Computed values

* Cd₂SeS in P3m1, 2 + 2 superlattice: HISS computed energy gap 2.06 eV
* Ba2PBr in R-3m: hybrid DFT (HSE06) computed energy gap 1.87 eV
* MgCd₃HgSe₅ in R3m: r²SCAN0 computed energy gap 1.95 eV
* AuCd2Ga in R3m, on the lattice of AuIn2Ga: hybrid DFT (HSE06) computed energy gap 0.00 eV
* Ga₂Al₃P₅ in I4̄m2, at 3 GPa: hybrid DFT (HSE06) computed energy gap 2.17 eV
* Nb2Mo2CN2 in Imm2: hybrid DFT (HSE06) computed energy gap 0.00 eV
* HfZrVN3 in P3m1: hybrid DFT (HSE06) (remark: not the ground state; doubtful) computed energy gap 0.00 eV
* Mg₅CdZn₄Sn₂ in I4/mmm: DFT (r2SCAN) computed energy gap 0.00 eV
* CsRb₂InBr₄ in P2/m, +3.6% uniaxial strain along [010]: hybrid DFT (HSE06) computed energy gap 3.93 eV
* gamma-cesium lead iodide, -1.6% uniaxial strain along [100]: r²SCAN0 computed energy gap 4.10 eV
* SrCa₄O₅ in C2/m, -0.8% biaxial strain in the (001) plane: hybrid DFT (HSE06) computed energy gap 5.14 eV
* hexagonal barium bromide in P6̄2m: optB88-vdW computed energy gap 3.94 eV
* CdSnZn₂Te₄ in I4̄, +0.75% uniaxial strain along [001]: hybrid DFT (HSE06) computed energy gap 0.93 eV
* Ti₄Ni₃ in P6/mmm: SCAN computed energy gap 0.00 eV
* Cu₃TaSSe₃ in R3m: TM computed energy gap 1.67 eV
* KTl₂TaO₄ in Cm, -0.5% biaxial strain in the (001) plane: hybrid DFT (HSE06) computed energy gap 3.84 eV
* RhSn in P213: hybrid DFT (HSE06) computed energy gap 0.00 eV
* LiThNSe in R-3m, +6.75% shear strain between [11-20] and [1-100]: DFT (PBEsol) computed energy gap 1.62 eV
* kesterite Ag₂ZnSiSe₄: DFT (r2SCAN) computed energy gap 1.40 eV
* NbO (niobium monoxide) in P6̄m2: hybrid DFT (HSE06) computed energy gap 0.00 eV; vs experiment: NbO (phase not stated): band gap = 0 eV (a metal, no gap)
* Y2ScInN4 in I4/mmm, at 6 GPa: DFT-LDA computed energy gap 0.71 eV
* Na₃InP₂ in Ibam, -2% biaxial strain in the (001) plane: hybrid DFT (HSE06) computed energy gap 1.58 eV; vs experiment: unstrained Na3InP2 (P21/c): band gap = 1.37 eV (powder, UV-Vis reflectance)
* MgGaAlSeSTe₂ in P1, +0.5% biaxial strain in the (010) plane: HISS computed energy gap 2.99 eV
* Na4H2O2BrCl in Pm: MN12-SX computed energy gap 4.77 eV
* CaLaCuGa in F4̄3m: HSEsol computed energy gap 0.00 eV
* ZrNb3C4 in Cmmm: HSE03 computed energy gap 0.00 eV
* SrCd2PtPb in I4mm, on the lattice of SrMg2PtPb: hybrid DFT (HSE06) computed energy gap 0.00 eV
* CdCN₂ (cadmium cyanamide) in R3̄m, +1.2% shear strain between [11-20] and [1-100]: DSH computed energy gap 4.50 eV
* B2 CoHf in Pm3̄m: HSE12 computed energy gap 0.00 eV
* Ta₄Nb in P1̄: DFT (PBEsol) computed energy gap 0.00 eV
* CuInSiS₄ in I4̄, on the lattice of CuInSiSe4: DD-RSH-CAM computed energy gap 2.75 eV
* Cs₂PbSeSO₈ in R3m: GW (G₀W₀@r²SCAN) computed energy gap 6.38 eV